When the (010) surface of TaNbAl6 (C2/m) (9.6 Å film) is calculated with DFT-PBE, the WF is 4.35 eV.
When a sheet of ZrSeTe (P-3m1) (3 layers) is calculated with PBE+D2, the calculated band gap is 0.00 eV.
We ran DFT (LDA) on a 2D sheet of zirconium disulphide (ZrS2) (P63mc, No. 186) (3-layer stack) (remark: doubtful) and found that its ionization potential is 6.44 eV. In experiments on ZrS2 (P-3m1), the ionisation energy is 6.9 eV (single crystal, (001) face, photoemission threshold).
When the (001) BaNi2As2 surface (C2/m, No. 12) (film 3.9 angstroms in thickness) is calculated with DFT-PBEsol, the mean nearest-neighbour (NN) spacing is 2.432 angstrom, the height difference between the highest and lowest nuclei in the film is 2.837 angstrom and the minimum atomic pair distance r_min is 2.267 angstrom.
We ran DFT-PBE on the (001) monoclinic zirconium(IV) oxide surface (P21/c, No. 14) (film 5.2 angstroms in thickness) (remark: doubtful: it includes the strain energy of another functional's geometry) and found that its surface energy γ is 1.03 J/m². In experiments on ZrO2 (monoclinic, P21/c), the mean surface energy is 2.9 J/m² (surface enthalpy, hydrated surface, averaged over facets, calorimetry on nanoparticles).
We ran r2SCAN+D3(BJ) on K2SeBr3Cl3 (R-3m, No. 166) (remark: doubtful) and found that its electron band mass is 0.43 m_0.
We ran r2SCAN+D3(BJ) on a sheet of PdTaNbS6 (Cm) (1 layer) and found that its calculated band gap is 0.00 eV.
When a (100) slab of tungsten diphosphide (WP2) (C2/m, No. 12) (film 11.1 angstroms in thickness) is calculated with DFT-PBE, the WF is 4.83 eV.